Compound; Symmetry; System; observed; Method; Remark; Result
marcasite-type FeSe2; -; -; volume = 16.51 Å³/atom (148 K, diffraction); PET-OMat-S (machine-learned potential); -; V/N 16.6 A^3/atom
(0001) β-Sn3N4 surface; P63/m; slab thickness = 8.7 Å; -; GGA-PBE; -; E_surf 1.52 J m⁻²
WTi3O8; C222; -; -; revPBE; -; max. atomic spin moment ms 0.244 μ_B
Cu3AgCl4; P-43m; -; -; GGA-PBE; -; bulk modulus B0 43 GPa
HfVSi4; Amm2; (010) surface, 7.1 Å film; -; vdW-DF-C09; -; vacuum work function 4.43 eV
NaSbTe2; C2/m; -; -; r²SCAN; -; V/N 31.7 A^3/atom
Si2N2O; Cmc21; neutral missing silicon atom (v_Si), 30 atoms per supercell; -; GGA-PBE; doubtful; max. atomic spin moment ms 0.607 μ_B
YBaCuFeO5; P4mm; -; -; GGA-PBEsol; -; max. atomic spin moment ms 3.177 μ_B
HfTe2; P-3m1; neutral missing hafnium atom (v_Hf), 27-atom host supercell, Hf-rich regime; -; GGA-PBE; doubtful: it includes the strain energy of another functional's geometry; defect formation energy 4.13 eV
BeNi; -; (110) film, around 11 angstroms thick, outermost beryllium swapped out for gallium; -; optB88-vdW; -; DOS near EF (about ±0.2 eV) 0.389 states/eV per atom
In2Al3GaN6; P1; -; -; GGA-PBEsol; -; "harmonic average of the effective mass of holes over crystal directions 0.530 mₑ; polycrystalline shear modulus in the Voigt-Reuss-Hill approximation 92.17 GPa; modulus of elasticity (Hill average) 235.5 GPa; ω_max(Γ) of the simulation cell 700.2 cm^-1; mixing enthalpy with respect to Cmc21 InAl2N3 and Cmc21 InGa2N3 1.499 meV/atom; ν_VRH 0.277"
(100) Cu3Sn surface; Pmmn; slab thickness = 8.7 Å; -; revPBE; doubtful: it includes the strain energy of another functional's geometry; E_surf 0.69 J m⁻²
D023 HfAl3; -; -; -; revPBE; -; DOS near EF (about ±0.4 eV) 0.278 states/eV per atom
(11-20) ordered In0.5Al0.5P0.5Sb0.5 surface; R3m; slab thickness = 8.5 Å; -; HSE06@PBE; -; calculated Eg 1.71 eV
(11-20) ordered MgSe0.25Te0.75 surface; P3m1; slab thickness = 4.5 Å; -; GGA-PBE; -; calculated Eg^dir 2.986 eV
SnPS3; R-3; sheet, 2-layer slab; -; PBE0@PBE; -; calculated Eg 2.87 eV
YCoGa5; P4/mmm; palladium-on-cobalt substitution (Pd_Co), 1-in-4 replacement; -; LDA; doubtful: it includes the strain energy of another functional's geometry; substitution energy -0.14 eV
corundum-type In2O3; R-3c; molybdenum-on-indium substitution (Mo_In), 1-in-12 replacement; -; GGA-PBE; -; substitution energy 0.67 eV
HfPtS4; P2/m; sheet, 2-layer slab; -; HSE; doubtful: the cells may differ in a second way, such as a distortion that only some of them made, so their differences needn't come from the stated change; conduction band minimum below the vacuum level 4.91 eV
CsTlTiF6; P3m1; -; -; GGA-PBEsol; -; V/N 17.7 A^3/atom
Be3ZnO3Se; Pm; copper-on-zinc substitution (Cu_Zn), 1-in-4 replacement; -; GGA-PBE; doubtful; "M_tot per cell 0.333 μ_B; max. atomic spin moment ms 0.070 μ_B"
MnInAlO4; Imma; -; -; GGA-PBE; not the ground state; max. atomic spin moment ms 4.571 μ_B
In4Se3S; C2/m; sheet, 1 layer; -; HSE06@PBE; -; calculated Eg^dir 2.514 eV
TaSe2; P63/mmc; sheet, thickness 1 layer; -; PET-OMAD-S (machine-learned potential); doubtful: it includes the strain energy of another functional's geometry; enthalpy of formation -0.82 eV per atom